Formula & Symmetry & System & Functional & Remark & Result & experiment \\
\hline
B3 Dy2 Na3 O9 & Amm2, No. 38 & - & hybrid DFT (HSE06) & 4f levels left out & calculated band gap 5.6 eV & - \\
B2 Ra1 S4 & P4/n, No. 85 & - & hybrid DFT (HSE06) & - & calculated E$_g$ (direct) 4.06 eV & - \\
chalcopyrite CdGeP2 & I-42d & - & r2SCAN, of the electrons alone, at long wavelengths & - & Δn 0.020; index of refraction 3.279 & size of the birefringence 0.0551 (at 850 nm, optically positive, prism), refractive index 3.15 (chalcopyrite, at 10600 nm) \\
Al2 Cu2 S1 Se3 & C2, No. 5 & - & DFT (r2SCAN) & - & formation energy per atom -0.8 eV per atom & - \\
Al1 Co1 La2 O6 & R$\bar{3}$, No. 148 & no spin & r2SCAN+U & - & mass density 6.99 g/cm3 & - \\
B1 Cu1 S1 Se1 & I2$_1$2$_1$2$_1$, No. 24 & - & DFT (r2SCAN) & - & mean atomic volume 15 Å3/atom & - \\
Ba1 Cl1 K1 Se1 & R3m, No. 160 & - & hybrid DFT (HSE06) & - & calculated band gap 3.0 eV & - \\
Br2 Fr1 H1 & C2/m, No. 12 & - & DFT (r2SCAN) & - & mean atomic volume 34 Å3/atom & - \\
Hg2 K1 Mg2 & I4/mmm, No. 139 & - & DFT-PBEsol & - & logarithmic average phonon frequency ω$_{log}$ 6.5 meV; clean-limit London penetration depth 48 nm; coherence length ξ of the defect-free superconductor 2063 nm; λ⟨ω²⟩ 64 meV² & - \\
As2 Ge1 O7 Si1 & P1, No. 1 & - & r2SCAN+rVV10 & - & E$_{compound}$ − E$_{competing}$ phases 77 meV/atom & - \\
Al1 Nb1 O9 V2 & C2/m, No. 12 & - & DFT (r2SCAN) & - & formation energy per atom -2.7 eV per atom & - \\
Ba1 N2 Si1 & Cmce, No. 64 & - & DFT (LDA) & - & mean atomic volume 15 Å3/atom & volume 15.09 Å³/atom (150 K, diffraction) \\